Formula; Symmetry; Case; Theory; Remark; Highest zone-center phonon [cm⁻¹]; measured
RbY2InS4; P-6m2; (11-20) biaxial strain, ε = -2%; r²SCAN; without LO-TO splitting; 315; -
Ag2TeI4; I4/m; -; r2SCAN+D3(BJ)-ATM; without LO-TO splitting; 138; -
ScAu2Si2; I4/mmm; -; HISS; without LO-TO splitting; 559; -
CoNiAg4; P4/mmm; -; GGA-PBEsol; without LO-TO splitting; 226; -
Sr2TaNbF14; Pm; (001) biaxial strain, ε = +1.5%; GGA-PBEsol; without LO-TO splitting; 642; -
SrIr2O6; P-31m; shear strain of +5.4% between the [11-20] and [1-100] directions; r²SCAN; "doubtful; without LO-TO splitting"; 675; -
AgBGeO4; I-4; -; r²SCAN; without LO-TO splitting; 945; -
ZnHg3Se4; R3m; -; Stillinger-Weber (force field); without LO-TO splitting; 311; -
In5AlAs2Sb4; P3m1; (0001) biaxial strain, ε = -2%; MACE-MPA-0 (machine-learned potential); without LO-TO splitting; 308; -
MgIr3; Imm2; -2.25% biaxial strain in (001), no Poisson relaxation; r²SCAN; without LO-TO splitting; 379; -
SrBiAsO6; P312; +2.4% biaxial strain in (0001), no Poisson relaxation; HSE; without LO-TO splitting; 659; -
Sn3S4Se2; C2/m; -; DFT-LDA; without LO-TO splitting; 319; -
white tin (Sn); -; -; optB88-vdW; without LO-TO splitting; 119; highest zone-centre phonon = 125.1 cm⁻¹ (beta-Sn, body-centred tetragonal, 300 K, Raman scattering)
full-Heusler MnCo2Al; -; (111) biaxial strain, ε = +1.2%; GGA-PBEsol; without LO-TO splitting; 360; -
Ta2Mo3Ni; R-3m; -; GGA-PBEsol; without LO-TO splitting; 357; -
TaW3C2N2; P3m1; -; PET-OMAD-S (machine-learned potential); without LO-TO splitting; 694; -
NiZrF6; R-3m; keeping the PdZrF6 lattice; GGA-PBEsol; without LO-TO splitting; 572; -
TiNbRu3Al; Amm2; -; PET-MAD-S 1.6 (machine-learned potential); without LO-TO splitting; 309; -
MoPt2-type WPt2; -; uniaxial strain ε = -2.25% along [100]; BLYP; without LO-TO splitting; 166; -
CsSnH; Ama2; -; r²SCAN; without LO-TO splitting; 1567; -
Pb3STe2; Imm2; keeping the Hg3STe2 lattice; HSE; "doubtful: the cells may differ in a second way, such as a distortion that only some of them made, so their differences needn't come from the stated change; without LO-TO splitting"; 239; -
Ba2LaTaO6; C2/m; under 5 GPa pressure; HSE; without LO-TO splitting; 822; -
HfNb2Si2C5; P3m1; -; r²SCAN; without LO-TO splitting; 786; -
FrCs4HBr4; I4/m; uniaxial strain ε = +1.5% along [100]; r²SCAN; without LO-TO splitting; 399; -
W2AuPd3; Pmm2; uniaxial strain ε = +1.6% along [001]; CHGNet 0.3.0 (machine-learned potential); without LO-TO splitting; 161; -
CoTaO3; R-3; -; GGA-PBEsol; without LO-TO splitting; 613; -
ScI3; R-3; (0001) biaxial strain, ε = -3%; rVV10; without LO-TO splitting; 254; -
Li2CuGaF6; C2/m; -; r²SCAN; without LO-TO splitting; 574; -
hexagonal WSi2; P6222; +0.8% uniaxial strain along [11-20]; r²SCAN; without LO-TO splitting; 423; WSi2 (I4/mmm): highest zone-centre phonon = 450 cm⁻¹ (film, Raman scattering)
MnCoRuSn; Pmmm; -; MACE-MPA-0 (machine-learned potential); without LO-TO splitting; 249; -
LaCuS2; P3m1; +0.75% shear strain between [0001] and [1-100]; HISS; without LO-TO splitting; 319; -
CdPbF6; R-3; -; GGA-PBEsol; without LO-TO splitting; 521; -